KNa2BP2 [C2/m] / DD-RSH-CAM / computed bandgap energy 3.30 eV
Ag4TeS7 [R3] / r²SCAN / computed bandgap energy 0.00 eV
skutterudite Sn₃Ir₂Se₃ / r²SCAN / computed bandgap energy 0.72 eV
SrNi₄Sn₂ [I4/mcm, tetragonal] / r²SCAN / computed bandgap energy 0.00 eV
Sc₂CI₂ [P3̄m1, trigonal] / HSE / computed bandgap energy 0.74 eV
KSrBr₃ [R3̄, rhombohedral] / r2SCAN+rVV10 / computed bandgap energy 5.18 eV
TlGeF₃ [Cm, monoclinic] / HSE / computed bandgap energy 4.20 eV
RbMgSb [P6₃/mmc, hexagonal] / r2SCAN+rVV10 / computed bandgap energy 1.36 eV
YNbO₄ [I4₁/amd, tetragonal] / r²SCAN / computed bandgap energy 4.61 eV; vs expt.: YNbO4 (monoclinic fergusonite, C2/c): band gap 4.56 eV (powder, 300 K, diffuse reflectance)
ScNb3S5 [P1] / r²SCAN / computed bandgap energy 0.09 eV
RbBrCl₂ [Pnma, orthorhombic] / G0W0 with spin-orbit coupling / computed bandgap energy 5.31 eV
Tl₂BaTe₂ [P3̄m1, trigonal] / DD-RSH-CAM with spin-orbit coupling / computed bandgap energy 1.91 eV
Ti₂O [R3̄m, rhombohedral] / r²SCAN / computed bandgap energy 0.00 eV
BiAlTe [R3̄m, rhombohedral] / r2SCAN+rVV10 / computed bandgap energy 0.33 eV
anticotunnite Na₂S / HSE / computed bandgap energy 3.23 eV
Tl₂Al₂Sb₂O₇ [P3̄m1, trigonal] / HSE / computed bandgap energy 4.08 eV